YScIn2N4 [R-3m], uniaxial strain ∥ [0001]: +1.6% / TASK / computed smallest direct gap 2.955 eV
Ga2SeI4 [I4/mmm] / PET-OMAD-S (machine-learned potential) / atomic volume 34 Å³/atom
SrCa2Ga3 [P4/mmm] / PET-OMAD-S (machine-learned potential) / isotropic shear modulus μ (Hill approximation) 16.88 GPa / Hill-averaged Young's modulus 43.66 GPa / C11 40.98 GPa / C12 33.14 GPa / C13 30.86 GPa / C33 44.51 GPa
BeCdO2 [I-42d], -2% uniaxial strain along [100] / GGA-PBEsol / atomic volume 10 Å³/atom
Hf2Bi [I4/mmm] / PET-MAD-S 1.6 (machine-learned potential) / enthalpy of formation -0.1 eV atom⁻¹
Mg2Sn [P63/mmc], on the lattice of Mg2Ga / HSE06 (remark: doubtful) / DOS within ~0.2 eV of E_F 0.330 states/eV per atom
LaYSbO2 [I4mm] / SCAN (remark: doubtful: it includes the strain energy of another functional's geometry) / enthalpy of formation -3.0 eV atom⁻¹
NaLaSe2 [R-3m] / GGA-PBEsol / density 4.797 g/cc / nearest-neighbor distance averaged over all atoms 3.005 Å / lattice parameter a 4.329 Å / c lattice constant 20.47 Å / average distance from the La site to its 6 nearest neighbors 2.983 Å [experiment: a = 4.35, c = 20.808 Å (powder X-ray diffraction)]
Ca10CuAg [I4/mmm], biaxially strained by -1.2% in the (110) plane / GGA-PBEsol / atomic volume 34 Å³/atom
RbVSe2 [I-4m2] / HSE06 (remark: without LO-TO splitting) / highest optical phonon frequency at Γ 313 cm^-1
Pb3S2Se [I4/mmm], pressure: 2 GPa / r²SCAN (remark: without LO-TO splitting) / highest optical phonon frequency at Γ 193 cm^-1
SrAs3 [C2/m] / HSE06 / computed smallest direct gap 1.147 eV
LaSeO3Cl [P21/m] / r2SCAN+D4 / atomic volume 23 Å³/atom
Sr2Zn4AlInSi2 [C2] / GGA-PBEsol / computed band gap E_g 0.0 eV
Sc4SnO8 [C2/m] / LDA (remark: doubtful: it includes the strain energy of another functional's geometry) / enthalpy of formation -3.3 eV atom⁻¹
Al6PAs4Sb [Pmm2] / OFR2 / enthalpy of formation -0.5 eV atom⁻¹
RbHgGaF6 [P312] / HISS+SOC / effective mass of electrons 0.74 m_e
CoSnSi [P21/m] / GGA-PBEsol / compression modulus 124 GPa
ThSF2 [Pmmn] / HSE06 / computed band gap E_g 4.0 eV
Nb2VMn3 [P4/mmm], biaxially strained by +2% in the (110) plane / r²SCAN / (110) out-of-plane strain -1.799 %
Zr2CuAs4 [P-4m2], biaxially strained by +1.5% in the (001) plane / LDA / atomic volume 18 Å³/atom
La2PtPdP2 [P-6m2] / GGA-PBEsol / lattice parameter a 4.205 Å / c lattice constant 8.025 Å / density 8.665 g/cc / nearest-neighbor distance averaged over all atoms 2.667 Å
Co2Ni4AlGe5 [I4/mmm] / GGA-PBEsol / wavenumber of the lowest-lying optical phonon at the Brillouin zone centre (negative if imaginary) 60.03 cm^-1
CdAl4P4Se [R3m] / GGA-PBEsol / enthalpy of formation -0.5 eV atom⁻¹